Simulation summary

LuScZnIn in I4/mmm, +1.5% biaxial strain in the (110) plane by PET-MAD-S 1.6 (machine-learned potential) -> V/N 22 Å3/atom
LuScSe2 in P4/mmm by HSE06 -> V/N 21 Å3/atom
antiperovskite Cr3PtN by r2SCAN (remark: not the ground state; doubtful) -> V/N 11 Å3/atom
VFeRhPt in #47, uniaxial [001] strain of +0.5% by PET-OMat-S (machine-learned potential) -> V/N 14 Å3/atom
AlB2P3 in #156, uniaxial [0001] strain of +1.5% by HSE06 -> V/N 14 Å3/atom
CsYSTe in #160 by PBEsol -> V/N 32 Å3/atom
Mg2Cd4TeSSe4 in #12 by HISS -> V/N 22 Å3/atom
IrCoCu2Al4 in #35 by r2SCAN -> V/N 13 Å3/atom
CsCoS2 in Immm by PET-OMat-S (machine-learned potential) (remark: doubtful: it relaxed to a cell whose proportions differ from the given one's by over 8%) -> V/N 29 Å3/atom
Al4GaNPAs3 in #8 by PBEsol -> V/N 19 Å3/atom
NbAu4 in I4/m, -1.6% uniaxial strain along [001] by vdW-DF-cx -> V/N 17 Å3/atom
Ba2SbZnN in #123 by LDA -> V/N 27 Å3/atom
cubic CaZrF6, +0.8% (001) biaxial strain by rMS-RPBEl -> V/N 21 Å3/atom
Ag2HgSbTe4 in #121 by r2SCAN+SOC -> V/N 35 Å3/atom
MoTaW4 in #65 by HSE06 -> V/N 16 Å3/atom
VNO2F6 in Cmmm, at 1 GPa by PET-OMat-S+D3(BJ) (machine-learned potential) -> V/N 13 Å3/atom
Ac2SeSTe in P3m1 by MACE-MPA-0+D3(BJ) (machine-learned potential) -> V/N 33 Å3/atom
Mg2TiSe4 in #227, under 1.5 GPa pressure by LDA -> V/N 22 Å3/atom
SnTaNbO6 in #8 by OFR2 -> V/N 14 Å3/atom
Sc4NiIr3 in #139 by PET-OMat-S (machine-learned potential) -> V/N 17 Å3/atom
Cs2CdCl2Br2 in #139 by r2SCAN -> V/N 36 Å3/atom
HgTe in F-43m, -1.5% biaxial strain in the (001) plane by r2SCAN+SOC -> V/N 35 Å3/atom [measured: unstrained HgTe (F-43m): volume 34.01 Å³/atom (diffraction)]
ordered Si0.5Ge0.125Sn0.375 in #3, uniaxial [001] strain of +2.4% by PBEsol -> V/N 26 Å3/atom
CaBePH in #156 by PBEsol -> V/N 13 Å3/atom